Calculations on orthorhombic BaSrZrTiO₆ (#25) (-0.75% uniaxial strain along [001]) with HSE06 yield a calculated smallest direct gap of 3.995 eV.
Calculations on trigonal ZrSnSe₄ (#164) with GW (G0W0@PBE) yield a calculated smallest direct gap of 1.589 eV.
Calculations on tetragonal Ga₂AlP₃ (#119) (at 8 GPa) with PBE yield a calculated smallest direct gap of 1.714 eV.
With mBJ, we obtain for tetragonal Cd₂SiGeAs₄ (#82) a calculated smallest direct gap of 0.987 eV.
Calculations on CdZn3O4 (Cm) (+0.75% biaxial strain in the (001) plane) with HSE06@PBE yield a calculated smallest direct gap of 1.887 eV. Experimentally, CdZn3O4 (alloy, P63mc) has a band gap of 2.46 eV (film, near-band-edge luminescence).
With optB88-vdW, we obtain for cubic Na₄Br₃Cl (#221) (+2% biaxial strain in the (001) plane) a calculated smallest direct gap of 4.400 eV.
With HSE06, we obtain for tetragonal PZT 50/50 (#99) (-1.2% biaxial strain in the (001) plane) a calculated smallest direct gap of 3.655 eV.
With HSE06@PBE, we obtain for hexagonal BaSnGe₃O₉ (#188) (at 4 GPa) a calculated smallest direct gap of 5.161 eV.
With GW (G0W0@PBE), we obtain for zinc-blende aluminum phosphide (-1% biaxial strain in the (110) plane) a calculated smallest direct gap of 3.995 eV. In the lab, unstrained AlP (F-43m) shows a smallest direct gap of 3.62 eV.
With HSEsol, we obtain for monoclinic In₂GeSiO₇ (#8) a calculated smallest direct gap of 3.894 eV.
Calculations on tetragonal AlBAs₂ (#115) with r2SCAN0 yield a calculated smallest direct gap of 2.230 eV.
Calculations on hexagonal calcium hydride with HSE06@PBE yield a calculated smallest direct gap of 3.629 eV.
With PBEsol, we obtain for a 2D form of antimony trichloride a calculated smallest direct gap of 2.808 eV.
With PBE0, we obtain for antifluorite Mg2Sn (Fm-3m) (at 3 GPa) a calculated smallest direct gap of 3.010 eV. When Mg2Sn (Fm-3m) at ambient pressure is measured, the smallest direct gap is 1.2 eV.
With PBEsol, we obtain for trigonal PbCa₂F₆ (#164) a calculated smallest direct gap of 4.929 eV.
Calculations on monoclinic Cd₃ZnS₄ (#8) with PBEsol yield a calculated smallest direct gap of 1.194 eV.
With HSE06, we obtain for cubic SrTiO3 (Pm-3m) (-2% uniaxial strain along [110]) a calculated smallest direct gap of 3.609 eV. As measured, unstrained SrTiO3 (perovskite, Pm-3m) has a smallest direct gap of 3.75 eV (ellipsometry).
With HSE06@PBE, we obtain for beta-Pb₃P₂O₈ (+1% biaxial strain in the (11-20) plane) a calculated smallest direct gap of 4.735 eV.
With PBEsol0, we obtain for tetragonal BaSrHf₂O₆ (#121) (+2% biaxial strain in the (110) plane, other dimensions held) a calculated smallest direct gap of 5.828 eV.
With HSE06@PBE, we obtain for orthorhombic Cs₃KRb₂Cl₃Br₃ (#35) a calculated smallest direct gap of 5.425 eV.
Calculations on a 2D form of platinum diselenide (+2.4% biaxial strain in its plane) with HSE06 yield a calculated smallest direct gap of 1.813 eV.
With MS2, we obtain for GaBN2 (P3m1) a calculated smallest direct gap of 3.130 eV.
With HSE06, we obtain for rhombohedral scandium aluminate (#146) a calculated smallest direct gap of 6.483 eV.
With GFN1-xTB (tight binding), we obtain for trigonal W₃MoS₂Se₆ (#156) (-3% uniaxial strain along [1-100]) a calculated smallest direct gap of 1.078 eV.